Compound  Space group  Case  Method  Remark  Atomic volume [A^3/atom]  measured
RhSn  Pnma, no. 62  biaxial ε_∥ = +1.2%, (100) plane  SevenNet-l3i5 (machine-learned potential)  doubtful: it relaxed to a cell whose proportions differ from the given one's by over 8%  19.2  unstrained RhSn (P213): volume = 16.90 Å³/atom (diffraction)
SC16 GaAs  Pa-3  -3% uniaxial strain along [111]  Tersoff (force field)  -  20.2  unstrained GaAs (F-43m): volume = 22.59 Å³/atom (diffraction)
AuNaS  Cmcm, no. 63  -  PBE0  -  23.8  -
Hf6CoSe2  P-62m, no. 189  +1.6% uniaxial strain parallel to [1-100]  r²SCAN+rVV10  -  18.5  -
SiSTe  P2/m, no. 10  -  LDA  -  22.1  -
CsZnP  P-6m2  -1.6% uniaxial strain along [1-100]  vdW-DF2  -  30.3  -
Mg4Sn3GeAs8  P1, no. 1  +1% uniaxial strain parallel to [001]  GGA-PBEsol  -  26.9  -
Pt2ZnGe2  P-3m1, no. 164  under an applied pressure of 2 GPa  HSE  -  16.6  -
Cr6C5  C2/m, no. 12  -  GGA-PBEsol  -  8.9  -
Lu6In2N  Fm-3m, no. 225  -  vdW-DF-cx  -  22.5  -
Pd2PTe3  P-3m1  -  GGA-PBEsol  -  22.1  -
B2Br3I3  Pm  at 2 GPa  rev-vdW-DF2  -  29.3  -
NbFe2Si  Fm-3m, no. 225  -  vdW-DF2  -  13.2  -
TiNbMn2  P4/mmm, no. 123  -  SevenNet-0 (machine-learned potential)  -  13.8  -
vanadium metal (V)  Im-3m, no. 229  +0.75% uniaxial strain parallel to [111]  MEAM (force field)  -  13.5  unstrained V (Im-3m): volume = 13.86 Å³/atom (diffraction)
Mg3YLu2Ir2Au  Amm2, no. 38  -  GGA-PBEsol  -  20.0  -